Calculated properties

[r2SCAN meta-GGA] NbLa2KO6 (P-31m): mean atomic volume = 21.3 Å³ per atom
[r2SCAN meta-GGA] CuFeSrAs2 (I-4m2): mean atomic volume = 19.9 Å³ per atom
[DFT (PBE)] yttrium oxide hydroxide (Pmn21): mean atomic volume = 11.8 Å³ per atom
[r2SCAN meta-GGA] Pt3CaGeB (P6/mmm), spin-restricted: mean atomic volume = 16.2 Å³ per atom
[DFT (PBE)] EuMg (Pm-3m): mean atomic volume = 32.2 Å³ per atom
[DFT (PBE)] GdCu2 (Imma): mean atomic volume = 18.4 Å³ per atom
[HSE06 hybrid DFT] MoLiF4 (P2/c): mean atomic volume = 11.8 Å³ per atom
[r²SCAN+U] KV2O4 (P21/m): mean atomic volume = 13.6 Å³ per atom
[r²SCAN+rVV10] ordered Mg0.5Cd0.5S (P3m1): mean atomic volume = 23.8 Å³ per atom
[r²SCAN+rVV10] rubidium tin tribromide (Pnma): mean atomic volume = 35.7 Å³ per atom
[r2SCAN meta-GGA] CuRh2Zr6 (I4/mcm): mean atomic volume = 19.4 Å³ per atom
[r2SCAN meta-GGA] Fe4ErP2 (P42/mnm): mean atomic volume = 13.7 Å³ per atom
[DFT (PBE)] CsAlF4 (I-42m): mean atomic volume = 24.6 Å³ per atom [experiment: CsAlF4 (P-62m): volume = 16.12 Å³/atom (diffraction)]
[r²SCAN+rVV10] RbAuTe (P63/mmc): mean atomic volume = 32.8 Å³ per atom [experiment: volume = 32.81 Å³/atom (diffraction)]
[r2SCAN meta-GGA] Li2MoO4 (Pc), no spin: mean atomic volume = 13.3 Å³ per atom [experiment: Li2MoO4 (R-3): volume = 13.49 Å³/atom (150 K, diffraction)]
[r2SCAN meta-GGA] BeB6C (C2/m): mean atomic volume = 7.1 Å³ per atom